Formula & Space group & Case & Theory & Remark & Result & experiment \\
\hline
lutetium indium nitride LuInN2 & #123 & - & r2SCAN & doubtful: the gap is so narrow that the bands may be crossed or inverted & computed lowest direct bandgap 0.088 eV & - \\
Zn6SeTe5 & #156 & - & vdW-DF-cx & - & effective mass of electrons 0.12 mₑ & - \\
cubic STO & - & ε_biax = -1.2% in the (110) plane & GW (G₀W₀@PBE) & - & computed lowest direct bandgap 3.532 eV & unstrained SrTiO3 (perovskite, Pm-3m): smallest direct gap = 3.75 eV (ellipsometry) \\
GaVCGe & #160 & - & revPBE & doubtful: it includes the strain energy of another functional's geometry & E_form 0.3 eV atom⁻¹ & - \\
Co3Pd2Ni2 & R3m & -1.6% biaxial strain in the (0001) plane & PET-OMat-S (machine-learned potential) & - & strain-induced change in total energy 8.057 meV per atom; ⟨σ∥⟩ (tension positive) -6.802 GPa & - \\
CoFe2O4 & Fd-3m & +1% biaxial strain in the (001) plane & PBE & - & near-Fermi-level density of states (DOS, window half-width ≈ 0.4 eV) 0.720 states/eV per atom; spin polarisation of the electronic states near the Fermi level -93.99 %; max. atomic spin moment ms 2.192 μB & - \\
chalcopyrite silver thiogallate & - & - & PBEsol & - & bulk modulus K 73 GPa & bulk modulus = 60 GPa (give or take 8, by high-pressure x-ray diffraction) \\
AlBN2 & P-6m2 & - & rev-vdW-DF2 & - & volume per atom 12 Å3/atom & - \\
lithium magnesium fluoride Li2Mg3F8 & #166 & - & LDA & doubtful: it includes the strain energy of another functional's geometry & E_form -3.5 eV atom⁻¹ & - \\
ordered Ba0.5Sr0.5FCl & #74 & uniaxially strained by -1% along [010] & PBE+D3(BJ) & - & volume per atom 22 Å3/atom & - \\
ordered K0.5Li0.5HS & #115 & pressurized to 12 GPa & PBE+D3(BJ) & - & computed lowest direct bandgap 2.417 eV & - \\
ordered RuCl1.5Br1.5 & #38 & uniaxially strained by +3% along [100] & r2SCAN+rVV10 & - & near-Fermi-level density of states (DOS, window half-width ≈ 0.2 eV) 0.769 states/eV per atom & - \\
Cu3Au-type VIr3 & - & - & PBE & - & near-Fermi-level density of states (DOS, window half-width ≈ 0.2 eV) 0.577 states/eV per atom; Fermi-surface average of vF 4.527 10⁵ m/s & - \\
argutite (germania) & - & initial symmetry Pnnm & LDA & - & energy relative to the rutile phase 0.000 meV per atom & - \\
arsenic monosulfide & #186 & - & LDA & - & near-Fermi-level density of states (DOS, window half-width ≈ 0.2 eV) 0.763 states/eV per atom; Fermi-surface average of vF 3.633 10⁵ m/s & - \\
Mg-Cd compound Mg2Cd & #225 & - & PBE & - & near-Fermi-level density of states (DOS, window half-width ≈ 0.2 eV) 0.499 states/eV per atom; Fermi-surface average of vF 9.337 10⁵ m/s & - \\
coesite (silica) & - & ε_biax = +1.5% in the (001) plane & HSE06@PBE & - & computed band gap Eg 7.6 eV & unstrained SiO2 (phase not stated): band gap = 9.0 eV (indirect) \\
strontium manganese oxide Sr2Mn2O5 & #55 & - & PBE+U & - & volume per atom 13 Å3/atom & volume = 12.58 Å³/atom (diffraction) \\
CuGaC2O6 & #148 & - & revPBE & - & computed lowest direct bandgap 0.729 eV & - \\
FePt & Pm-3m & - & r2SCAN & not the ground state & volume per atom 14 Å3/atom & FePt (P4/mmm): volume = 13.80 Å³/atom (diffraction) \\
ordered CdS0.1Se0.9 & #8 & [010], [100] shear strain component = +3% & optB88-vdW & - & computed lowest direct bandgap 0.488 eV & - \\
ruthenium nickel silicide RuNi2Si6 & #139 & - & PET-OMat-S (machine-learned potential) & - & lowest q = 0 optical phonon frequency ν_opt (minus sign if imaginary) 95.39 cm-1 & - \\
Hg-Zn-In compound HgZn2In & #216 & - & PBEsol & - & volume per atom 20 Å3/atom & - \\
Co2HfGa2 & I4/mmm & +2% uniaxial strain along [001] & PBEsol & - & unit-cell edge length a 3.802 angstrom; c-axis length 9.832 angstrom; mass per unit volume 10.18 g/cm³; mean NN distance 2.417 angstrom; shortest Hf–X distance (X in the first shell) 2.939 angstrom; d_max from Hf to its first coordination shell 3.107 angstrom & - \\